Formula	Space group	Theory	Average volume per atom [A^3/atom]	experimental value
LaZrO2	P-3m1	r²SCAN	16.7	-
NiTe	P4/nmm	r2SCAN+rVV10	20.8	NiTe (P63/mmc): volume 18.15 Å³/atom (diffraction)
Mn2NiSb	Pmn2_1	r²SCAN	15.0	-
ScGa2N3	Cmc21	r²SCAN	12.3	-
Ta7Si	P6_3/mmc	r²SCAN	17.6	-
V3O4	P2	r2SCAN+U	10.6	-
ScZr8Co9Ni3Sn9	P31m	r²SCAN	17.5	-
CuMgFeO3	C2/m	r2SCAN+U	10.7	-
InSe	I4_1/a	r2SCAN+rVV10	32.4	-
Ga7C	P6_3/mmc	r²SCAN	17.4	-
Pd2S	P2_12_12	r2SCAN+rVV10	16.6	-
Cu2NbO3	P6/mmm	r²SCAN	13.3	-
Pb3ZrO5	Pca2_1	r2SCAN+rVV10	17.1	-
Fe2Ru3IrSn2	Pn-3m	r²SCAN	14.9	-
MnZn2Ga2P4	P-42_1m	r2SCAN+rVV10	18.7	-
GeP2	Pbam	r²SCAN	22.6	-
YSc2Ge	P2_1/c	r²SCAN	23.7	-
Cu4PtO5	C2/m	r2SCAN+U+rVV10	11.5	-
Zn2AuInO4	R3m	r²SCAN	13.2	-
ScW4B	P4/nmm	r²SCAN	15.5	-
SrCuSF	P4/nmm	r²SCAN	16.8	volume 16.94 Å³/atom (diffraction)
MgMn2MoO6	Ibca	r2SCAN+U	11.0	-
Sc3InSe6	C222	r2SCAN+rVV10	24.4	-
LiMnP	Pnma	r²SCAN	16.2	-
RbEuS2	R-3m	r²SCAN	29.1	volume 28.12 Å³/atom (293 K, diffraction)
CaSnGe6Se8	Immm	r²SCAN	23.5	-
Hf2TcPd	Fm-3m	r²SCAN	17.5	-
Ti2AsF	Cmmm	r2SCAN+U	16.6	-
CaMnN2	P21/c	GGA-PBEsol	12.8	-
Cu3CdSbS5	P63/mmc	r2SCAN+rVV10	20.0	-
Fe3C	P6322	r²SCAN	10.2	Fe3C (Pnma): volume 9.66 Å³/atom (40 K, diffraction)
CaFeO2	I4_1/amd	r2SCAN+U	12.0	CaFeO2 (P4/mmm): volume 12.69 Å³/atom (diffraction)